First-principles data

Task: estimate the revPBE result for rhombohedral bismuth(III) iodide (remark: it relaxed far from the starting structure).
Answer: volume 66.9 Å³/atom
Experimentally, it has a volume of 42.23 Å³/atom (diffraction).

Q: What does HSE06 hybrid DFT give for KPb2Cl5 (P21/c) (remark: it relaxed far from the starting structure)?
A: The lattice constant a is 8.889 Å, the lattice constant b is 8.099 Å, the lattice constant c is 12.657 Å and the cell angle β is 90.21 degrees.

Task: estimate the r2SCAN meta-GGA result for pyrophanite (manganese metatitanate) (R-3).
Answer: spin moment of Mn 4.05 μB
In the lab, it shows an ordered moment of 4.55 μB (I, for Mn, neutron diffraction).

Q: What does r²SCAN0 give for marcasite-type iron diselenide?
A: The isotropic shear modulus is 96.4 GPa, the isotropic Young's modulus is 219 GPa, the isotropic Poisson's ratio is 0.134, the elastic constant C11 is 246 GPa, the elastic constant C12 is 25.2 GPa and the elastic constant C13 is 50.6 GPa.

Task: estimate the RPBE result for manganese germanium phosphide (I-42d).
Answer: lattice constant a 5.616 Å and lattice constant c 10.723 Å

Q: What does r²SCAN+rVV10 give for C15 Mo2Hf?
A: The volume is 17.8 Å³/atom.
In the lab, it shows a volume of 17.90 Å³/atom (diffraction).

Task: estimate the BLYP result for alpha-germanium(II) selenide (remark: it relaxed far from the starting structure).
Answer: lattice constant a 21.901 Å, lattice constant b 3.899 Å and lattice constant c 5.089 Å
As measured, it has a = 10.833, b = 3.836, c = 4.395 Å (orthorhombic alpha-GeSe, single crystal, 250.7 K, Pnma setting, single-crystal XRD, on the paper's own axes).

Q: What does optB86b-vdW give for chalcopyrite silver gallium disulfide (remark: without LO-TO splitting)?
A: The top optical phonon is 346 cm-1.
In experiments on it, the highest zone-centre phonon is 368 cm⁻¹ (a transverse E mode).

Q: What does PBE+D3 give for chalcopyrite silver aluminum ditelluride?
A: The energy of formation is -0.26 eV/atom.

Task: estimate the BLYP result for Ba2NiWO6 (Fm-3m).
Answer: volume 14.0 Å³/atom
When it is measured, the volume is 13.11 Å³/atom (diffraction).

Q: What does B3LYP give for PrB6 (Pm-3m)?
A: The energy of formation is -0.52 eV/atom.

Task: estimate the BLYP result for RuIn3 (P42/mnm).
Answer: longitudinal speed of sound 3.95 km/s, transverse speed of sound 2.26 km/s and Debye temperature 255 K
When RuIn3 (P42/mnm) is measured, the Debye temperature is 258 K (single crystal, calorimetric, specific heat).

Task: estimate the HSE06 hybrid DFT result for indium monoiodide (Cmcm).
Answer: lattice constant a 4.859 Å, lattice constant b 12.990 Å and lattice constant c 4.897 Å
In experiments on it, a = 4.763, b = 12.781, c = 4.909 Å (diffraction, on the paper's own axes).

Task: estimate the PBE0 result for platinum(IV) selenide (P-3m1) (remark: it relaxed far from the starting structure; the highest polar mode's).
Answer: TO phonon at Γ 244 cm⁻¹

Task: estimate the r²SCAN+rVV10 result for D03 triiron aluminide.
Answer: lattice constant a 5.767 Å
In experiments on it, a = 5.78 Å (DO3, quoted for 25-35 at.% Al).

Task: estimate the HSEsol result for rhombohedral praseodymium orthoaluminate.
Answer: electronic permittivity 4.14